Computed values

1. zincblende ZnO, +2% biaxial strain in the (111) plane, other dimensions held: PET-MAD-S 1.6 (machine-learned potential) (remark: without LO-TO splitting) ω_max(Γ) 362 cm⁻¹ [measured: unstrained ZnO (P63mc): highest zone-centre phonon 551.7 cm⁻¹ (single crystal, 10 K, inelastic neutron scattering)]
2. ordered In0.75Ga0.25P in R3m, on the lattice of In3GaAs4: r²SCAN+D4 theoretical band-gap energy 0.39 eV [measured: In0.75Ga0.25P (P63mc): band gap 1.6 eV (nanostructure, 10 K, photoluminescence assigned to band-to-band emission)]
3. ordered In0.5Ga0.5As in P3m1: PBEsol atomic volume 25.4 Å³ per atom
4. fluorite-type Ga2Pt, on the lattice of PtAl2: LAK theoretical band-gap energy 0.00 eV [measured: unstrained Ga2Pt (CaF2 type, Fm-3m): band gap 0 eV (a metal, no gap)]
5. SnGeSi2O8 in Cmm2, +1.6% biaxial strain in the (100) plane: PBEsol orientationally averaged effective hole mass (harmonic average) 1.412 m0, strain energy Es 8.762 meV atom⁻¹, avg. in-plane stress (+ = tension) 9.481 GPa
6. InScAl2O6 in P21/c: PBE min. O–1NN distance 1.777 Å, d_max from O to its first coordination shell 1.855 Å
7. body-centered cubic Zr: r2SCAN electronic density of states near the Fermi level (within about 0.2 eV) 1.768 states/eV per atom, avg. Fermi velocity vF 4.095 10⁵ m/s
8. MgCdPF in P-6m2: PET-MAD-S 1.6 (machine-learned potential) atomic volume 20.5 Å³ per atom
9. PCl3 in R-3, at 1 GPa: r²SCAN+D3(BJ) orientationally averaged effective hole mass (harmonic average) 1.571 m0
10. ScBiSe2Te in R3m: PBE+D3(BJ) formation energy from the elements -0.87 eV/atom
11. CuAl3 in C2/m: r2SCAN isotropic aggregate VS 3.343 km s⁻¹, Debye temperature ΘD from the average sound velocity 454.6 K
12. Ti2CN in R-3m, -0.8% uniaxial strain along [0001]: PET-MAD-S 1.6 (machine-learned potential) strain energy Es 0.741 meV atom⁻¹, uniaxial stress σ (positive in tension) -2.959 GPa